First-principles data

According to DFT-PBE, pyrite-type SiAs2 in Pa-3 has a formation energy from the elements of 0.04 eV per atom. Measurements on SiAs2 (Pbam) find a formation enthalpy of -11.1 kJ/mol (298 K, direct synthesis drop calorimetry).
At the DFT-r2SCAN level, SnGeS3 in P2_1/c shows an atomic volume of 26.6 A^3/atom. Experiment gives it a volume of 24.47 Å³/atom (diffraction).
According to rev-vdW-DF2, CsCdInTe3 in C2/c has a formation energy from the elements of -0.62 eV per atom.
According to LAK, Na2Ti2As2O in I4/mmm has an atomic volume of 18.2 A^3/atom.
According to revPBE, GaN has an elastic stiffness c33 of 342 GPa, an elastic stiffness c44 of 87.6 GPa and an elastic stiffness c66 of 103 GPa. In experiments on it, the C33 is 398 GPa (single crystal, 300 K), the C44 is 105 GPa (298 K) and the C66 is 123 GPa (wurtzite, single crystal, bulk).
According to revPBE, InBr in Cmcm (remark: it relaxed far from the starting structure; of the electrons alone, at long wavelengths) has a refractive index of 1.83 and an optical birefringence of 0.451.
At the OFR2 level, YbP in Fm-3m shows a formation energy from the elements of -1.36 eV per atom.
According to AM05, Mn3O4 in I41/amd has an isotropic modulus of rigidity of 41.7 GPa, a Young's modulus (isotropic average) of 113 GPa, a ν (polycrystalline) of 0.350, an elastic stiffness c11 of 238 GPa, an elastic stiffness c12 of 95.4 GPa and an elastic stiffness c13 of 92.6 GPa.
According to vdW-DF3-opt2, CeCu2Si2 in I4/mmm has an elastic stiffness c33 of 194 GPa, an elastic stiffness c44 of 92.0 GPa and an elastic stiffness c66 of 68.6 GPa.
According to r2SCAN+D3, Mn2O3 in Pbca has a lattice parameter along the a axis of 9.364 Å, a b of 9.429 Å and a cell parameter along the c axis of 9.360 Å. Measurements on Mn2O3 (Pbca) find a = 9.408, b = 9.449, c = 9.374 Å (2 K, neutron powder diffraction, on the paper's own axes).
At the MS2, Reuss's bound, as under hydrostatic pressure level, diopside (CaMgSi2O6) in C2/c shows a compression modulus of 111 GPa. When it is measured, the bulk modulus is 109 GPa (diopside, isothermal, P-V-T X-ray diffraction).
According to BLYP, Ge has an isotropic modulus of rigidity of 40.3 GPa, a Young's modulus (isotropic average) of 93.9 GPa, a ν (polycrystalline) of 0.166, an elastic stiffness c11 of 87.8 GPa, an elastic stiffness c12 of 26.4 GPa and an elastic stiffness c13 of 26.4 GPa. In the lab, it shows a shear modulus of 54.5 GPa (isotropic aggregate from single-crystal elastic data), a Young's modulus of 130.3 GPa (cubic, 298 K), a Poisson's ratio of 0.278 (cubic), a C11 of 128.5 GPa (cubic, 298 K) and a C12 of 48.3 GPa (single crystal, 300 K).
At the SCAN level, AuIn2 in Fm-3m shows a formation energy from the elements of -0.40 eV per atom. Measurements on it find a formation enthalpy of -18 kcal/mol, or -0.26 eV/atom (298.15 K).
According to DFT-r2SCAN, P-phase NaNbO3 has a lattice parameter along the a axis of 5.499 Å, a b of 5.577 Å and a cell parameter along the c axis of 15.440 Å. Measurements on it find a = 5.501, b = 5.562, c = 15.537 Å (diffraction, on the paper's own axes).
At the DFT-PBE level, Cs2AgBiBr6 in Fm-3m (remark: the highest polar mode's) shows an ω_TO(Γ) of 126 cm-1.
At the BEEF-vdW level, CeB4 in P4/mbm shows a spin moment at the Ce site of 0.38 Bohr magnetons.
According to PBE0, hexagonal Na3Sb in P6_3/mmc has a formation energy from the elements of -0.53 eV per atom. Experimentally, it has a formation enthalpy of -219.5 kJ/mol (298 K).
At the DFT-PBEsol level, Cs2ZnSn3Se8 in P2_12_12_1 shows a calculated direct band gap of 1.00 eV. When it is measured, the band gap is 2.12 eV (orthorhombic).
At the r2SCAN+D3 level, KEuSiS4 in P2_1 shows a magnetic moment of 0.86 μB per atom.
At the DFT-r2SCAN level, CaSnSiO5 in C2/c (on the r2SCAN+D4 structure) shows an optical permittivity ε_opt of 3.21.
At the r2SCAN+D3 level, β-AgI in P6_3mc shows a calculated direct band gap of 1.86 eV. Experimentally, it has a band gap of 2.8 eV (wurtzite, 300 K).
According to optB86b-vdW, Hg2SO4 in P2/c has a lattice parameter along the a axis of 6.303 Å, a b of 4.456 Å, a cell parameter along the c axis of 8.498 Å and a lattice angle β of 92.49 deg. Experimentally, it has a = 6.28, b = 4.427, c = 8.367 Å (X-ray diffraction, on the paper's own axes).
According to AM05, monoclinic GaTe (remark: it relaxed far from the starting structure) has a formation energy from the elements of -0.34 eV per atom. In the lab, GaTe (C2/m) shows a formation enthalpy of -78 kJ/mol, or -0.40421 eV/atom (298 K, calorimetry).
According to DFT-r2SCAN, B2 TmCd has a lattice parameter along the a axis of 3.669 Å. In experiments on it, a = 3.663 Å (CsCl type, 298 K).